Computed values

hybrid DFT (HSE06) predicts that bismuth scandium oxide (Pnma, no. 62) has a calculated lowest direct bandgap of 3.962 eV. TPSS predicts that Li₅TaO₅ (C2/m, no. 12) has a calculated lowest direct bandgap of 3.986 eV. GW (G0W0@PBEsol) gives Cs2ClBr (P4/mmm) (+3% biaxial strain in the (001) plane, other dimensions held) a calculated lowest direct bandgap of 6.882 eV. DFT (PBE) predicts that GaAl5PSb4As (Pm) has a calculated lowest direct bandgap of 0.463 eV. HSE03 predicts that Sr₆SiGeO₂ (Pmma, no. 51) (+2.4% biaxial strain in the (001) plane) has a calculated lowest direct bandgap of 0.548 eV. PBE0@PBE gives MgSnO2 (P4mm) a calculated lowest direct bandgap of 3.459 eV. HSE06@PBE predicts that W₃MoS₈ (Pmm2, no. 25) (+1.6% biaxial strain in the (010) plane) has a calculated lowest direct bandgap of 2.024 eV. Measurements on Mo0.25W0.75S2 (alloy, P63/mmc) find an optical gap of 1.9 eV (1 layer, reflectance contrast at room temperature). hybrid DFT (HSE06) gives HfGeSi₄N₈ (Pm, no. 6) a calculated lowest direct bandgap of 4.181 eV. PBE0 predicts that Mg₃Zn₃In₄N₈ (C2, no. 5) has a calculated lowest direct bandgap of 1.704 eV. PBE0@PBE predicts that Na4Mg2SeS3 (Fmm2) (+4.5% uniaxial strain along [010]) has a calculated lowest direct bandgap of 4.158 eV. PBE0@PBE predicts that AlB4N3P2 (Cm) has a calculated lowest direct bandgap of 3.011 eV. HSE06@PBE predicts that orthorhombic perovskite barium zirconium trisulfide (+1% biaxial strain in the (100) plane) has a calculated lowest direct bandgap of 1.705 eV. Experimentally, unstrained BaZrS3 (Pnma) has a band gap of 1.94 eV (powder).